DFT results

According to SevenNet-0 (machine-learned potential), Y2IrSi2 (P4/mbm) has a volume of 19.3 Å³/atom.
According to optB88-vdW, Hf3Se2 (I4/mmm) has a volume of 21.9 Å³/atom.
At the PET-OMat-S (machine-learned potential) level, Nb3MoRu (Cmcm) shows a volume of 16.8 Å³/atom.
At the PET-OMat-S (machine-learned potential) level, Ca3Mg2In3 (Immm) shows a volume of 27.0 Å³/atom.
According to PET-OMAD-S (machine-learned potential), ScPd2In2 (P-3m1) has a volume of 19.5 Å³/atom.
According to PET-OMAD-S (machine-learned potential), Ti3Sn (Pmmn) has a volume of 17.4 Å³/atom.
At the PET-OMat-S (machine-learned potential) level, Co2PdSe4 (C2/m) shows a volume of 18.0 Å³/atom.
According to r2SCAN, RhIn2 (Fm-3m) has a volume of 21.0 Å³/atom.
According to r2SCAN+rVV10, InGa4As5 (I-4m2) has a volume of 23.6 Å³/atom.
According to vdW-DF, RbAg3Se2 (P-3m1) (remark: doubtful: it relaxed to a cell whose proportions differ from the given one's by over 8%) has a volume of 31.7 Å³/atom. In experiments on RbAg3Se2 (C2/m), the volume is 24.75 Å³/atom (diffraction).
At the PET-OMat-S (machine-learned potential) level, ZnAlAsS (Cm) shows a volume of 22.0 Å³/atom.
According to HSE06, Hf2WGa3 (R-3m) has a volume of 17.2 Å³/atom.
At the r2SCAN level, Cu10Hg4AlGa (Cmmm) shows a volume of 14.2 Å³/atom.
At the PBEsol level, CoIr3Sb4P4 (P1) shows a volume of 17.8 Å³/atom.
At the HSE06+D3 level, Mo2S2SeTe (C2/m) shows a volume of 20.2 Å³/atom.
According to r2SCAN, Ta3Si5Ge (C2) has a volume of 14.7 Å³/atom.
At the PET-OMAD-S+D3(BJ) (machine-learned potential) level, BeZn2Te3 (P3m1) shows a volume of 25.1 Å³/atom.
According to r2SCAN+D3(BJ)-ATM, CaYRh2 (P4/mmm) has a volume of 19.6 Å³/atom.
At the MACE-MPA-0 (machine-learned potential) level, Fe11Si (Cmmm) shows a volume of 11.7 Å³/atom.
According to MACE-MPA-0 (machine-learned potential), BeZn2SSe2 (Imm2) has a volume of 20.4 Å³/atom.
According to GFN1-xTB (tight binding), Zr3Se2 (Fmmm) (remark: doubtful: it relaxed to a cell whose proportions differ from the given one's by over 8%) has a volume of 24.1 Å³/atom.
According to rev-vdW-DF2, HfSe2 (C2/m) has a volume of 25.1 Å³/atom.
At the r2SCAN level, LiHg2GaTe4 (I-42m) shows a volume of 32.7 Å³/atom.
At the PET-OMAD-S (machine-learned potential) level, Sr5N2S2 (C2/m) shows a volume of 24.5 Å³/atom.
At the SevenNet-0+D3(BJ) (machine-learned potential) level, Ga2BAs2Sb (Imm2) shows a volume of 20.4 Å³/atom.
At the HSE06 level, Hg2SiS4 (I-42m) shows a volume of 25.0 Å³/atom.
At the r2SCAN level, Ni8CuAg5 (Amm2) shows a volume of 13.0 Å³/atom.
At the PET-OMat-S (machine-learned potential) level, FeB (Pnma) shows a volume of 8.0 Å³/atom. In the lab, FeB (Pnma) shows a volume of 8.23 Å³/atom (300 K, diffraction).
At the PBEsol level, CaYAsS (R3m) shows a volume of 23.4 Å³/atom.
At the SevenNet-0 (machine-learned potential) level, MgCd3O4 (Pmmm) shows a volume of 12.8 Å³/atom.
According to MACE-MPA-0 (machine-learned potential), Fe3B2 (Immm) has a volume of 8.8 Å³/atom.
According to r2SCAN, Ca2Mn3NiAs4 (P-4m2) has a volume of 19.4 Å³/atom.